α-beryllium oxide was studied in revPBE (remark: of the electrons alone, at long wavelengths), where its refractive index (RI) equals 1.76 and its optical birefringence equals 0.0184. When it is measured, the refractive index is 1.719 (bromellite (wurtzite type), at 589 nm) and the size of the birefringence is 0.015 (bromellite, at 589 nm).
BaTi5O11 (barium pentatitanate) (P21/c) was studied in B3LYP (remark: of the electrons alone, at long wavelengths), where its refractive index (RI) equals 2.23 and its optical birefringence equals 0.0640.
Within HSE06+D3, Ag6Mo10O33 (P-1) (remark: of the electrons alone, at long wavelengths) is found to have a refractive index (RI) of 2.07 and an optical birefringence of 0.131.
Within DFT (PBE), CdI2-type cobalt(II) bromide (remark: of the electrons alone, at long wavelengths) is found to have a refractive index (RI) of 2.44 and an optical birefringence of 0.982.
Within DFT (r2SCAN), zinc-blende copper(I) bromide (remark: of the electrons alone, at long wavelengths) is found to have a refractive index (RI) of 2.26 and an optical birefringence of 0.000. Measurements on it find a refractive index of 2.116 (cubic, at 589 nm).
Within DFT (PBEsol), LiH (lithium hydride) (Fm-3m) (on the r2SCAN structure) (remark: on the structure from r²SCAN, of the electrons alone, at long wavelengths) is found to have a refractive index (RI) of 2.16 and an optical birefringence of 0.000. Experiment gives it a refractive index of 1.9 (prism indices at 436-589 nm extrapolated to infinite wavelength).
Within r²SCAN with spin-orbit coupling, by independent particles and with the shift to HSE06's gap, at long wavelengths, Bi12GeO20 (I23) (on the r2SCAN structure) is found to have a refractive index (RI) of 2.37 and an optical birefringence of 0.000. In experiments on Bi12GeO20 (I23), the refractive index is 2.55.
Within r²SCAN with independent particles and HSE06's gap, at long wavelengths, rock-salt silver chloride (on the r2SCAN structure) is found to have a refractive index (RI) of 2.07 and an optical birefringence of 0.000. When it is measured, the refractive index is 2.
Within PBE+D3, monazite neodymium phosphate (remark: of the electrons alone, at long wavelengths) is found to have a refractive index (RI) of 1.88 and an optical birefringence of 0.0785. Experimentally, NdPO4 (P21/c) has a refractive index of 1.793 (monazite, at 589 nm, least principal value, natural mineral).
NaBa4Sb3O12 (Im-3m) was studied in DFT (r2SCAN) (remark: of the electrons alone, at long wavelengths), where its refractive index (RI) equals 2.00 and its optical birefringence equals 0.000.
Within DFT (r2SCAN), beryl (Be3Al2Si6O18) (on the r2SCAN+rVV10 structure) (remark: of the electrons alone, at long wavelengths) is found to have a refractive index (RI) of 1.56 and an optical birefringence of 0.00156. Measurements on it find a refractive index of 1.57 (beryl, mean of principal indices) and a size of the birefringence of 0.006 (beryl, aquamarine and emerald).
orthorhombic perovskite neodymium scandate was studied in r²SCAN+D3 (remark: of the electrons alone, at long wavelengths), where its refractive index (RI) equals 2.13 and its optical birefringence equals 0.0548. As measured, NdScO3 (Pnma) has a refractive index of 2.15 (film, ellipsometry at 400 nm).
3C-silicon carbide was studied in DFT (PBE) (remark: of the electrons alone, at long wavelengths), where its refractive index (RI) equals 2.65 and its optical birefringence equals 0.000. In the lab, it shows a refractive index of 2.6 (zincblende). In the lab, SiC (moissanite, P63mc) shows a size of the birefringence of 0.043 (synthetic).
MgGa2S4 (magnesium thiogallate) (C2/c) was studied in RPBE (remark: of the electrons alone, at long wavelengths), where its refractive index (RI) equals 2.31 and its optical birefringence equals 0.130.
magnesite (MgCO3) (R-3c) was studied in DFT (r2SCAN) (remark: of the electrons alone, at long wavelengths), where its refractive index (RI) equals 1.63 and its optical birefringence equals 0.177. Experiment gives it a refractive index of 1.65 (magnesite, orientation-averaged, visible, relative to air) and a size of the birefringence of 0.202 (magnesite, single crystal, at 589 nm).
Within hybrid DFT (HSE06), perovskite rubidium manganese fluoride (Pm-3m) (remark: of the electrons alone, at long wavelengths) is found to have a refractive index (RI) of 1.50 and an optical birefringence of 0.000. Experimentally, RbMnF3 (Pm-3m) has a refractive index of 1.478 (at 589 nm).
Within DFT (PBEsol), tetragonal KN3 (I4/mcm) (remark: of the electrons alone, at long wavelengths) is found to have a refractive index (RI) of 1.61 and an optical birefringence of 0.238. When KN3 (I4/mcm) is measured, the size of the birefringence is 0.14 (at 589 nm, approximate value).
KCl (potassium chloride) was studied in revPBE (remark: of the electrons alone, at long wavelengths), where its refractive index (RI) equals 1.47 and its optical birefringence equals 0.000. Experiment gives it a refractive index of 1.474 (at 2700 nm).
CaO (calcium oxide) was studied in DFT (PBEsol) (remark: of the electrons alone, at long wavelengths), where its refractive index (RI) equals 1.96 and its optical birefringence equals 0.000. In the lab, it shows a refractive index of 1.84 (lime, cubic, at 589 nm).
BaFeF4 (Cmc21) (on the r2SCAN+D4 structure) was studied in hybrid DFT (HSE06) (remark: on the structure from r²SCAN+D4, of the electrons alone, at long wavelengths), where its refractive index (RI) equals 1.54 and its optical birefringence equals 0.0368.
fluorite ceria was studied in hybrid DFT (HSE06) (remark: of the electrons alone, at long wavelengths), where its refractive index (RI) equals 2.39 and its optical birefringence equals 0.000. As measured, it has a refractive index of 2.42 (at 589 nm).
orthorhombic CsPbBr3 (Pnma) was studied in PBE0 (remark: of the electrons alone, at long wavelengths), where its refractive index (RI) equals 1.95 and its optical birefringence equals 0.0246.
Within B3LYP, rock-salt barium oxide (Fm-3m) (remark: of the electrons alone, at long wavelengths) is found to have a refractive index (RI) of 1.90 and an optical birefringence of 0.000. Measurements on it find a refractive index of 1.9841 (cubic, single crystal, at 589 nm, 298 K).
Within revPBE+D3, zinc-blende GaP (F-43m) (remark: of the electrons alone, at long wavelengths) is found to have a refractive index (RI) of 3.17 and an optical birefringence of 0.000. Experiment gives it a refractive index of 3.31 (typical value).